First-principles data

Compound & Space group & Functional & E_form [eV atom⁻¹] & observed \\
\hline
wolframite-type magnesium molybdate & - & BLYP & -2.4 & MgMoO4 (C2/m): formation enthalpy = -329.9 kcal/mol, or -2.384 eV/atom (298 K) \\
demicheleite-(Br) (bismuth sulfobromide) & #62 & r²SCAN, corrected for spin-orbit coupling & -0.5 & formation enthalpy = -168.2 kJ/mol (powder, 298 K, decomposition pressure measurements) \\
zincblende aluminum antimonide & - & BEEF-vdW & -0.2 & formation enthalpy = -50.4 kJ/mol \\
ZrI3 (zirconium triiodide) & #59 & DFT-PBE & -1.0 & ZrI3 (phase not stated): formation enthalpy = -397.48 kJ/mol (298 K) \\
Lu5Ge3 & #193 & OFR2 & -0.8 & formation enthalpy = -744.8 kJ/mol (298.15 K) \\
Y3Ga5O12 & Ia-3d & PBE0 & -2.7 & - \\
beta-NaFeO2-type zinc germanium nitride & - & DFT-HSE06 & -0.3 & - \\
orthorhombic BaI2 & Pnma & DFT-r2SCAN & -2.1 & formation enthalpy = -605.5 kJ/mol (298.15 K, solution calorimetry) \\
spinel MnFe2O4 & Fd-3m & B3LYP & -1.9 & formation enthalpy = -293.5 kcal/mol (spinel, 298 K, galvanic cell EMF) \\
HfRh & Pm-3m & revPBE & -0.8 & formation enthalpy = -191.6 kJ/mol (experimental value quoted from Topor and Kleppa) \\
PbFCl-type bismuth oxybromide & - & LAK & -1.2 & formation enthalpy = -297 kJ/mol, or -1.03 eV/atom \\
chalcopyrite cadmium silicon phosphide & - & DFT-PBEsol & -0.2 & formation enthalpy = -108.8 kJ/mol \\
AgTe & #62 & DFT-PBE & 0.0 & - \\
KNb3O8 (potassium triniobate) & #63 & DFT (LDA) & -2.9 & - \\
HfAu & #129 & DFT-r2SCAN & -0.6 & - \\
B2 ScRh & - & RPBE & -1.0 & formation enthalpy = -189 kJ/mol (powder, direct synthesis calorimetry) \\
tetragonal cerium dicarbide & #139 & DFT-r2SCAN & -0.3 & formation enthalpy = -97.1 kJ/mol, or -0.335 eV/atom (tetragonal, 298 K) \\
C15 HfMo2 & - & DFT-r2SCAN & -0.2 & formation enthalpy = -19.2 kJ/mol (powder, high-temperature direct synthesis calorimetry) \\
α-Zn3P2 & P42/nmc & rev-vdW-DF2 & -0.2 & formation enthalpy = -159.1 kJ/mol (298 K) \\
ferroelectric LiTaO3 & R3c & vdW-DF2 & -3.1 & formation enthalpy = -1416 kJ/mol (rhombohedral, powder, 298 K, oxide melt solution calorimetry with thermochemical cycle) \\
KAsSe2 & #9 & vdW-DF2 & -0.7 & - \\
K2SiO3 (potassium metasilicate) & #14 & PET-MAD (a learned potential that was trained on r²SCAN), at its own relaxed structure and not DFT's & -2.5 & K2SiO3 (phase not stated): formation enthalpy = -1548.1 kJ/mol (single crystal, 298.15 K, HF solution calorimetry) \\
K4Nb6O17 (tetrapotassium hexaniobate) & #33 & BLYP & -2.7 & - \\
pyrite iron disulfide & - & PET-OMATPES (a learned potential that was trained on r²SCAN), at its own relaxed structure and not DFT's & -0.5 & formation enthalpy = -178.2 kJ/mol \\